First-principles data

When intermetallic SrCd5Bi4 [P-3m1] is calculated with r2SCAN, the atomic volume is 31 A^3/atom. When PtSn4-type IrSn4 is calculated with PBEsol, the atomic volume is 23 A^3/atom. In experiments on IrSn4 (I41/acd), the volume is 22.66 Å³/atom (diffraction). When intermetallic Rh2NiCu2Al5 [Cm] is calculated with HSE06, the calculated E_gap is 0.0 eV. When the titanium tantalum germanide TiTa2Ge2 [P4/mbm] (+4.5% shear strain between [001] and [100]) is calculated with PBEsol, the density of states within about 0.2 eV of the Fermi energy is 0.344 states/eV per atom, the E(ε) − E(0) is 13.74 meV per atom and the τ is 6.105 GPa. We ran PBEsol on Mn2GeIn [P4/mmm] and found that its ρ is 8.720 g/cc, its nearest-neighbor distance averaged over all atoms is 2.567 Å, its unit-cell edge length a is 2.903 Å, its cell length c is 6.717 Å and its mean bond length between the In site and its 14 nearest neighbours is 2.940 Å. When Al5BNP3As2 [Pm] (+1% biaxial strain in the (100) plane) is calculated with PET-MAD-S 1.6 (machine-learned potential), the E(ε) − E(0) is 2.087 meV per atom and the average of the two in-plane principal stresses (tension taken as positive) is 1.877 GPa. We ran HSE06 on Hg2Mg5S4Se3 [R3m] and found that its calculated E_gap is 1.2 eV. We ran mBEEF on the potassium selenide KSe3 [C2] and found that its enthalpy of formation is -0.6 eV/atom. When α-B2O3 [P3121] (started as P31) is calculated with LDA (remark: doubtful: it includes the strain energy of another functional's geometry), the energy difference ΔE with respect to the P3121 phase is 0.03 meV per atom. When Li10P2Se12Si [P42mc] (-1% uniaxial strain along [100]) is calculated with PBEsol (remark: doubtful), the hole conductivity effective mass (directional harmonic mean) is 1.737 mₑ. We ran MN15-L on intermetallic Y4Pt3Ga [Pmm2] (+2% biaxial strain in the (001) plane) and found that its density of states within about 0.2 eV of the Fermi energy is 0.661 states/eV per atom. When C2H6Hg2O6Te2 [C2/c] (at 6 GPa) is calculated with HSE06+D3, the ρ is 6.950 g/cc, the nearest-neighbor distance averaged over all atoms is 1.562 Å and the mean bond length between the Te site and its 3 nearest neighbours is 1.911 Å. When the tantalum zinc bromide Ta2ZnBr6 [C2/m] is calculated with vdW-DF-cx, the density of states within about 0.2 eV of the Fermi energy is 0.258 states/eV per atom. We ran r2SCAN+rVV10 on the molybdenum titanium sulfide Mo2TiS6 [P-31m] and found that its ρ is 4.402 g/cc, its nearest-neighbor distance averaged over all atoms is 2.407 Å, its unit-cell edge length a is 5.658 Å, its cell length c is 5.879 Å and its mean bond length between the Mo site and its 6 nearest neighbours is 2.422 Å. When intermetallic AuIn2 [Pnma] (-0.8% biaxial strain in the (100) plane) is calculated with r2SCAN, the largest In–ligand distance in the first coordination shell is 3.658 Å and the perpendicular strain ε_⊥ along the (100) normal is 1.125 %. We ran LDA on TiRe2S4Se2 [P3m1] (on the lattice of NbRe2S4Se2) and found that its density of states within about 0.2 eV of the Fermi energy is 0.592 states/eV per atom. When intermetallic Co3Cu5 [P4mm] is calculated with rev-vdW-DF2, the density of states within about 0.2 eV of the Fermi energy is 0.769 states/eV per atom, the spin polarisation in the vicinity of the Fermi level is -56.64 % and the largest on-site spin moment is 1.560 Bohr magnetons. We ran r2SCAN on the beryllium cadmium telluride BeCd5Te6 [P3m1] (-2.4% biaxial strain in the (11-20) plane) and found that its unit-cell edge length a is 4.471 Å, its cell length c is 21.98 Å, its ρ is 5.689 g/cc, its nearest-neighbor distance averaged over all atoms is 2.712 Å, its shortest Cd–X distance (X in the first shell) is 2.788 Å and its largest Cd–ligand distance in the first coordination shell is 2.805 Å. We ran r2SCAN on the zirconium titanium molybdenum nitride ZrTi2MoN4 [R3m] (-1.5% biaxial strain in the (0001) plane) and found that its perpendicular strain ε_⊥ along the (0001) normal is 1.472 %. We ran r2SCAN+rVV10 on Ta2MoSe4Te2 [P3m1] (+3% biaxial strain in the (0001) plane) and found that its density of states within about 0.2 eV of the Fermi energy is 0.688 states/eV per atom, its E(ε) − E(0) is 24.75 meV per atom and its average of the two in-plane principal stresses (tension taken as positive) is 5.143 GPa. When Mn2VS4 [C2/m] is calculated with HSE06, the calculated E_gap is 0.0 eV. We ran r2SCAN on intermetallic Ir4Fe [R-3m] (remark: doubtful: two programs disagree under PBEsol) and found that its total magnetic moment per atom is 0.6 μ_B/atom. When C12H10Cl2HgN2O4 [P-1] (-4.5% biaxial strain in the (001) plane, other dimensions held) is calculated with r2SCANh, the calculated minimum direct band gap is 3.331 eV. When the nickel zinc arsenide NiZnAs [Pmn21] is calculated with r2SCAN, the atomic volume is 15 A^3/atom.